formula & space group & system & theory & remark & result & lab value \\
\hline
InN$_{3}$Sc$_{2}$ & P$\bar{3}$m1, #164 & +3.6% shear strain between [0001] and [1-100] & DFT-PBE & - & CBM effective mass 0.36 m_0 & - \\
Co$_{4}$MgO$_{5}$ & I$\bar{4}$, #82 & - & DFT-PBE & - & magnetic moment 1.20 μ_B/atom & - \\
rutile O$_{2}$V & - & - & DFT (LDA) & doubtful & volume per atom 9.3 A^3/atom & volume 9.77 Å³/atom (diffraction) \\
cubic perovskite BaO$_{3}$Ti & - & +2.4% biaxial strain in the (001) plane & DFT-PBEsol & - & strain energy E$_{s}$ 14.15 meV atom⁻¹; avg. in-plane stress (+ = tension) 7.480 GPa & - \\
MoSTe & R3m, #160 & +1.2% biaxial strain in the (0001) plane & vdW-DF-cx & without LO-TO splitting & highest optical phonon frequency at Γ 403 cm-1 & - \\
Ni$_{3}$Pb$_{2}$S$_{2}$ & R$\bar{3}$m, #166 & +3% biaxial strain in the (0001) plane & DFT-r2SCAN & - & avg. in-plane stress (+ = tension) 2.828 GPa & - \\
AlInN$_{6}$Sc$_{4}$ & C2/m, #12 & +2% uniaxial strain along [001] & DFT-r2SCAN & - & static relative permittivity 49.0 & - \\
HfS$_{8}$Sn$_{3}$ & Cmmm, #65 & at 1.5 GPa & PET-MAD-S 1.6 (machine-learned potential) & - & volume per atom 22.3 A^3/atom & - \\
KLi$_{4}$NbO$_{5}$ & P$\bar{1}$, #2 & +3% biaxial strain in the (001) plane & HSE06@PBE & - & theoretical lowest direct band-gap energy E$_{dir}$ 5.982 eV & - \\
O$_{5}$SiW & Pm, #6 & +1.5% biaxial strain in the (001) plane & DFT-PBEsol & - & strain energy E$_{s}$ 1.052 meV atom⁻¹; avg. in-plane stress (+ = tension) 1.160 GPa & - \\
CoSi2 & P-3m1 & at 4 GPa & WC & - & average DOS within approximately ±0.2 eV of the Fermi level 0.517 states/eV per atom; avg. Fermi velocity v$_{F}$ 4.549 10⁵ m/s & - \\
Al4HfGeSi2O14 & Cm & - & MACE-MPA-0 (machine-learned potential) & - & volume per atom 11.1 A^3/atom & - \\
Zn2K & Fd-3m & - & DFT-PBEsol & - & volume per atom 22.4 A^3/atom & - \\
B2 AlRh & - & - & DFT-PBEsol & - & volume per atom 13.1 A^3/atom & - \\
AsW & P6$_{3}$mc, #186 & - & DFT-r2SCAN & - & volume per atom 17.4 A^3/atom & - \\
SSe$_{3}$V$_{2}$ & P3m1, #156 & on the lattice of Nb2SSe3 & DFT (LDA) & - & magnetic moment 0.23 μ_B/atom & - \\